Calculated properties

tetragonal HfNiPb5 in P4/mmm, no. 123 by DFT-PBEsol → average volume per atom 24.8 Å^3/atom
tetragonal BaSrTa2O6 in P4/mmm, no. 123 by DFT-PBEsol → E_form -2.97 eV per atom
monoclinic Li4AgF5 in C2/m, no. 12, (001) plane strained biaxially by +1.5%, remaining dimensions unchanged by DFT-PBEsol → CBM effective mass 1.02 m₀
rhombohedral BaSrHfZrO6 in R-3m, no. 166, uniaxial ε_[1-100] = +2%, ε⊥ = 0 by DFT-PBEsol → calculated lowest direct band-gap energy E_dir 3.250 eV
orthorhombic HfZrSi2 in Pmc21, no. 26, shear strain of +1.2% between the [001] and [010] directions by DFT-PBE → nearest-neighbor distance averaged over all atoms 2.599 Å, smallest first-neighbour distance of zirconium 2.722 Å, largest Zr–ligand distance in the first coordination shell 2.930 Å
orthorhombic BiOBr in Pnma, no. 62, under biaxial strain of +2.25% in the (001) plane by DFT (r2SCAN) → static εr 30.6
trigonal SrAl2Si2 in P-3m1, no. 164 by DFT-PBE → DOS near EF (about ±0.2 eV) 0.136 states/eV per atom
orthorhombic SiGe in Imm2, no. 44, under biaxial strain of -2% in the (001) plane by DFT-PBE → strain energy per atom 10.21 meV/atom, avg. in-plane stress (+ = tension) -3.778 GPa
trigonal Cd2HgS3 in P3m1, no. 156, under biaxial strain of +2% in the (0001) plane by DFT (LDA) → average volume per atom 25.0 Å^3/atom
chalcopyrite AgGaS2 in I-42d by DFT-PBEsol → Hill shear modulus 21.88 GPa, Young's modulus (Voigt–Reuss–Hill average) 59.65 GPa, elastic stiffness constant C11 94.02 GPa, elastic stiffness constant C12 65.08 GPa, elastic stiffness constant C13 62.62 GPa [lab value: shear modulus 19 GPa, Young's modulus 52 GPa, C11 86.5 GPa (chalcopyrite), C12 56 GPa (average of published measurements), C13 59.2 GPa (tetragonal, single crystal, 298 K)]
Cd2AsPTe6 in Cm, on the lattice of Cd2SbPTe6 by PBEsol+D3(BJ) → DOS near EF (about ±0.2 eV) 0.316 states/eV per atom
rhombohedral BaTiO3, (0001) plane strained biaxially by +3%, remaining dimensions unchanged by GW (G0W0@LDA) → calculated lowest direct band-gap energy E_dir 5.127 eV [lab value: unstrained BaTiO3 (tetragonal, P4mm): smallest direct gap 3.05 eV (single crystal, 298 K, from k^2 extrapolation, optical absorption edge)]